DFT results

With r2SCAN+D3(BJ), we obtain for Sc substituting for Th in BaThBr6 [Pmma] (1 in 4) a substitution energy of 3.84 eV.
With rev-vdW-DF2, we obtain for a V_Ta⁰ center (site 2 of 2) in Ta2WReS8 [#25] (supercell of 24 atoms) an average DOS within approximately ±0.4 eV of the Fermi level of 0.537 states/eV per atom.
With DFT-PBE, we obtain for a (001)-oriented surface of Co2Cu [#12] (11.3-Å-thick slab) an average DOS within approximately ±0.2 eV of the Fermi level of 0.977 states/eV per atom, a spin polarisation in the vicinity of the Fermi level of -67.24 % and a max. atomic spin moment ms of 1.799 μB.
With MACE-MPA-0 (machine-learned potential), we obtain for a (110)-oriented surface of CsCl-type NiMn (4.1-Å-thick slab) a surface energy σ of 1.54 J m-2.
With PET-MAD-S 1.6 (machine-learned potential), we obtain for a (100)-oriented surface of ScBSe3 [#119] (3.6-Å-thick slab) a surface energy σ of 0.34 J m-2.
With DFT (r2SCAN), we obtain for AgAl3 [#65] an a of 5.643 Å, a unit-cell parameter b of 8.106 Å and a unit cell dimension c of 2.850 Å.
Calculations on a Zr_Hg⁰ center in Zr4CuHg [#123] (24-atom cell, chemical potentials of the pure elements) with PET-OMat-S (machine-learned potential) yield a formation energy of 0.79 eV.
With DFT-PBE, we obtain for the (11-20) surface of K4ZnP2 [R-3m] (14.1 Å film) an E_vac − E_VBM of 2.78 eV.
Calculations on the (110) surface of NaNO2 [Imm2] (14.8 Å film) with DFT-PBE yield an E_vac − E_VBM of 5.62 eV.
With DFT (LDA), we obtain for a N_O center in AuInO2 [#166] (x_N = 25%) an average DOS within approximately ±0.4 eV of the Fermi level of 0.459 states/eV per atom.
Calculations on a Co_Al center in LiAlO2 [#156] (site fraction 1/9) with DFT-PBEsol yield a computed max. energy gap near EF of 0.946 eV and a computed HOMO-LUMO energy gap ΔEHL of 0.000 eV.
Calculations on a (100)-oriented surface of SnSiO4 [#113] (8.9-Å-thick slab) with SevenNet-0 (machine-learned potential) yield a surface energy σ of 0.71 J m-2.
Calculations on PtNiSi2 [#99] with DFT (LDA) yield an a of 3.253 Å and a unit cell dimension c of 4.824 Å.
Calculations on L12 AlCo3 with DFT (LDA) yield a formation energy from the elements of -0.23 eV per atom.
Calculations on a (10-10)-oriented surface of InGaS3 [#155] (3.7-Å-thick slab) with HSE06@PBE yield a computed smallest direct gap of 2.966 eV. As measured, bulk InGaS3 (P61) has a band gap of 2.73 eV (imaging spectroscopic ellipsometry).
Calculations on a (101)-oriented surface of tetragonal Fe2B [#140] (6.4-Å-thick slab) with DFT-PBE yield a work function φ of 3.92 eV. In experiments on Fe2B (I4/mcm), the work function is 3.3 eV.